First-principles data

Formula	Space group	Case	Theory	Remark	Enthalpy of formation [eV per atom]	experiment
VWS2Se2	P3m1	-	DFT-LDA	doubtful: it includes the strain energy of another functional's geometry	-0.86	-
Nb1 O4 V1	Pmma	-	DFT (PBEsol)	doubtful: it includes the strain energy of another functional's geometry	-2.37	-
HfTiBr8	P2	-	DFT (PBE)	doubtful: it includes the strain energy of another functional's geometry	-1.44	-
BiFeO3 (bismuth ferrite)	R3c	ferromagnetic	DFT (PBEsol)	-	-1.23	-
O8 Pb1 Si2 Sn1	Pm	-	MACE-MPA-0 (machine-learned potential)	-	-1.92	-
C4 Co13 Zr4	Cmmm	-	DFT (PBE)	-	-0.20	-
As4 Ba1 Ni8	I4/m	-	DFT (PBE)	-	-0.43	-
PbGeO4	Pmn21	-	DFT (PBEsol)	-	-1.26	-
ordered PbGe0.5Sn0.5	R3m	-	DFT (PBE)	-	0.22	-
Al3InSb2As2	Pmm2	-	DFT (PBE)	doubtful: it includes the strain energy of another functional's geometry	-0.25	-
ScInSiGeO7	C2	C2 order with 0% unlike pairs	DFT (PBE)	-	-2.39	-
Ge2Ga2Te5	P-3m1	-	rev-vdW-DF2	-	-0.13	-
Se4 Sn1 Zr1	-	freestanding sheet	vdW-DF2	doubtful: it includes the strain energy of another functional's geometry	-0.64	-
Cu3 Pt1	Pm-3m	-	DFT-LDA	-	-0.13	formation enthalpy = -43.2 kJ/mol
Al2 As5 In4 Sb1	Cm	-	DFT (PBEsol)	-	-0.21	-
Fe3 Ni1 Si8	Pmmm	-	DFT (PBE)	-	-0.24	-